DFT results

* ZnHf (Pm3̄m, No. 221): r²SCAN calculated density 11.48 g cm⁻³, decomposition energy (negative if stable) 11 meV/atom, crystal binding energy relative to isolated atoms 4.15 eV per atom, electronic density of states at the Fermi level N(EF) 0.23 per eV per atom
* HgZnTe2 (P-4m2): r2SCAN+rVV10 r2SCAN full-QHA average linear CTE at 300 K 7.5 10⁻⁶/K, fraction of the positive contribution to thermal expansion canceled by modes with negative Grüneisen parameters at 300 K (r2SCAN) 28 %
* Zn₇CaTl₂₄Cl₄₀ (I4̄m2, No. 119): HSEsol magnetic moment per atom 0.00 Bohr magnetons per atom
* yttrium orthovanadate (YVO₄) (Cmcm, No. 63): r²SCAN cell volume per atom 14.9 Å³/atom; vs expt.: YVO4 (I41/amd): volume 13.28 Å³/atom (diffraction)
* VSe₂I₂ (C2/m, No. 12): r2SCAN+D4 layer exfoliation energy 11.3 meV/Å^2
* CaHg2Se2S (Cmc21): r2SCAN+rVV10 G-modulus 7 GPa, Young's modulus of elasticity 20 GPa
* elpasolite CLLC: r2SCAN+rVV10, from the elastic constants polycrystalline P-wave velocity VP 3.44 km/s, transverse elastic wave velocity vt of the polycrystalline material 1.89 km/s, Debye temperature (TD) derived from the elastic tensor 202 K
* Zn₃Cu₆As₄S₁₂ (P1, No. 1): r²SCAN cell volume per atom 19.1 Å³/atom
* MoVCrO₇ (P1̄, No. 2): r2SCAN+U cell volume per atom 14.0 Å³/atom; vs expt.: volume 13.93 Å³/atom (293 K, diffraction)
* TiAg₃NaSe₄ (P4̄3m, No. 215): r2SCAN+rVV10 formation energy from the elements -0.71 eV per atom
* PdTa₂Se₆ (C2/m, No. 12): r2SCAN+rVV10 K0 42 GPa
* YNiSn (Pnma), (101) surface: the study of a molecule's splitting in DFT (r2SCAN, on a path from the gas that only a learned potential relaxed) (remark: on (101)) energy barrier for dissociating gaseous H₂S on the surface (r²SCAN) 0.00 eV